formula; symmetry; experimental value; theory; mean atomic volume [Å^3/atom]
CaGa6Se10; C2; -; r2SCAN+rVV10; 25.6
Sc4Mg3Sn; R-3m; -; DFT (r2SCAN); 22.6
C6H9NO4; No. 19; volume = 8.45 Å³/atom (190 K, diffraction); r2SCAN+rVV10; 8.0
K3SnCl6; R-3; -; r2SCAN+rVV10; 30.3